Simulation summary

Compound	Symmetry	Theory	Result	expt.
rock-salt AgF	Fm-3m	HSE06	lattice constant a 4.998 Å	a = 4.93 Å (NaCl type)
antifluorite Li2Se	-	rev-vdW-DF2	lattice constant a 5.982 Å	a = 6.002 Å (antifluorite)
L21 Pd2ZrSn	-	optB86b-vdW	lattice constant a 6.587 Å	a = 6.561 Å (cubic MnCu2Al-type full Heusler, 300 K, powder XRD)
Fe4O5	Cmcm	B3LYP	lattice constant a 2.883 Å; lattice constant b 9.923 Å; lattice constant c 12.762 Å	a = 2.892, b = 9.798, c = 12.583 Å (Fe4O5-I, CaFe3O5-type orthorhombic, single crystal, 293 K, single-crystal XRD, on the paper's own axes)
LaIn3	Pm-3m	optB86b-vdW	lattice constant a 4.746 Å	a = 4.739 Å
In4Se3	Pnnm	RPBE	lattice constant a 12.840 Å; lattice constant b 16.789 Å; lattice constant c 4.189 Å	a = 15.287, b = 12.306, c = 4.08 Å (powder X-ray diffraction, on the paper's own axes)
monoclinic Al2Mo3O12	-	r2SCANh	lattice constant a 15.416 Å; lattice constant b 9.037 Å; lattice constant c 15.379 Å; cell angle β 109.12 degrees	-
Heusler Co2FeSi	-	rev-vdW-DF2	lattice constant a 5.594 Å	a = 5.64 Å (298 K)